Simulation summary

According to PET-OMat-S (machine-learned potential), BaYMn$_2$O$_5$ in P4/mmm (uniaxially strained by -1.2% along [001]) (remark: not the ground state) has a volume of 13.6 Å³ per atom. When unstrained BaYMn2O5 (P4/nmm) is measured, the volume is 13.08 Å³/atom (diffraction).